Simulation summary

Formula, Space group, Case, Theory, Result, measured
A15 Mo3Ir, -, (210) surface plane, r2SCAN meta-GGA, work function 4.47 eV, -
indium monosulfide, "P6_3/mmc, hexagonal", -, HSE06 hybrid DFT, calculated least direct gap 1.76 eV, "InS (β, orthorhombic): smallest direct gap 2.58 eV"
BaHg2Te3, P-62m, -, r2SCAN+rVV10, formation energy -0.69 eV per atom, -
MgAs2P2, "P4_12_12, tetragonal", "temperature: 900, bands: hse06, carriers: electrons, doping: 19", "strained cells' levels (r2SCAN, without spin-orbit coupling)", electrons' deformation potential 2.4 eV, -
PbHfS3, "Cmcm, orthorhombic", wavelength: 589, HSE06 hybrid DFT, refractive index at 589 nm on HSE06's bands 3.24; birefringence at 589 nm on HSE06's bands 0.150, -
Hf6BC5, C2/m, -, isotropic Eliashberg theory in r2SCAN, superconducting temperature by isotropic Eliashberg theory in r2SCAN 0.0 K, -
Ta3Re2B2, "Cmmm, orthorhombic", (101) surface plane, r2SCAN meta-GGA, surface energy 3.38 J/m², -
GeSi3, "I-42d, tetragonal", temperature: 300, HSE06 hybrid DFT, lattice thermal conductivity in its best direction at 300 K by the Boltzmann equation in HSE06 73.92 W/(m K); mean lattice thermal conductivity with one isotope of each element at 300 K by the Boltzmann equation in HSE06 78.28 W/(m K); share of the heat-carrying phonons' scattering that is by four-phonon collisions at 300 K by the Boltzmann equation in HSE06 5.8 %; free path beyond which half of the heat is carried at 300 K by the Boltzmann equation in HSE06 1511.2 nm; lattice thermal conductivity along a at 300 K by the Boltzmann equation in HSE06 73.92 W/(m K); lattice thermal conductivity along b at 300 K by the Boltzmann equation in HSE06 73.92 W/(m K), "Si0.75Ge0.25 (alloy, amorphous): thermal conductivity 0.76 W/(m K) (film, differential 3-omega)"
AgCu2Sc3S6, "P31m, trigonal", -, r2SCAN meta-GGA, magnetic moment 0.00 μB per atom, -
boron oxide, "Imm2, orthorhombic", -, r2SCAN meta-GGA, electronic permittivity by r2SCAN 2.92, -
gold, "I-43d, cubic", -, r2SCAN meta-GGA, formation energy 0.02 eV per atom, -
Sc2Si4O11, P-1, temperature: 300, "self-consistent phonons (a learned potential corrected by r2SCAN, on DFT's structure as the potential relaxed it when warm)", "lowest static frequency in the superlattice at 300 K by SCPH in a potential corrected to r2SCAN 47 cm⁻¹; static frequency of the softest mode that doubles the cell at 300 K by SCPH in a potential corrected to r2SCAN 49 cm⁻¹; static frequency of the lowest optical mode at Γ at 300 K by SCPH in a potential corrected to r2SCAN 54 cm⁻¹; static frequency of the lowest optical mode at Γ, if it's polar, at 300 K by SCPH in a potential corrected to r2SCAN 54 cm⁻¹; anharmonicity σ, with zero-point motion, at 300 K by SCPH in a potential corrected to r2SCAN 0.19; volume at 300 K by SCPH in a potential corrected to r2SCAN 11.56 Å³ per atom", -
WMoSe4, "P-6m2, hexagonal", -, r2SCAN+rVV10, magnetic moment 0.00 μB per atom, -
Pb2GeTa4O13, "P2_1, monoclinic", -, r2SCAN meta-GGA, formation energy -2.62 eV per atom, -
Y5V2O12, "P-1, triclinic", -, "r2SCAN+U, at 0 K, by one route", spontaneous polarisation 0 μC/cm², -
NaAu2Tl, "P6_3/mmc, hexagonal", -, r2SCAN meta-GGA, magnetic moment 0.00 μB per atom, -
RbAlO2, Pbca, -, r2SCAN meta-GGA, volume 15.4 Å³ per atom, RbAlO2 (Fd-3m): volume 15.47 Å³/atom (diffraction)
hafnium titanate, "Pca2_1, orthorhombic", (110) surface plane, r2SCAN meta-GGA, surface energy 1.25 J/m², -
CuCo2AuO4, P-6m2, -, r2SCAN+U, shear modulus 75 GPa; Young's modulus 201 GPa, -
Ba2SiSb4, P-1, -, r2SCAN meta-GGA, bulk modulus 30 GPa, -
CdIr2Se4, "Fd-3m, cubic", -, r2SCAN meta-GGA, calculated least direct gap 1.01 eV, -
MgSnVO3F3, Pca21, -, r2SCAN meta-GGA, shear modulus 70 GPa; Young's modulus 180 GPa, -
iridium diphosphide, "P2_1/c, monoclinic", -, r2SCAN meta-GGA, volume 15.3 Å³ per atom, -
K5CuO4, "P-1, triclinic", (10-1) surface plane, r2SCAN+U, surface energy 0.35 J/m², -